Calculated properties

compound & symmetry & system & functional & volume [Å³/atom] & experiment \\
\hline
Ba2YAg5S6 & C2/m & -0.5% biaxial strain in the (010) plane & r2SCAN & 23 & - \\
GaLiNbRh & F-43m & - & r2SCAN & 14 & - \\
Al3AsInN3 & R3m & biaxial ε∥ = +1.5%, (0001) plane & MACE-MPA-0 (machine-learned potential) & 15 & - \\
rock-salt GaTe & Fm-3m & - & r2SCAN+SOC & 25 & GaTe (C2/m): volume 29.94 Å³/atom (diffraction) \\
Zn4S3Te & P-4m2 & - & vdW-DF2 & 24 & - \\
epsilon-indium monoselenide & P-6m2 & +0.5% [11-20] uniaxial strain & MACE-MPA-0+D3(BJ) (machine-learned potential) & 30 & - \\
InCuS2 & P3m1 & - & SevenNet-0+D3(BJ) (machine-learned potential) & 19 & InCuS2 (I-42d): volume 21.22 Å³/atom (diffraction) \\
Ir3Zn & P4/mmm & - & rev-vdW-DF2 & 14 & - \\
CaNSc3 & Pm-3m & - & r2SCAN & 20 & - \\
anti-Ruddlesden–Popper Bi2Ca4O & - & - & r2SCAN+rVV10 & 26 & - \\
AgGaPdPt & P4mm & - & LDA & 15 & - \\
AcBrS & P4/nmm & -2.4% [001] uniaxial strain & vdW-DF2 & 34 & - \\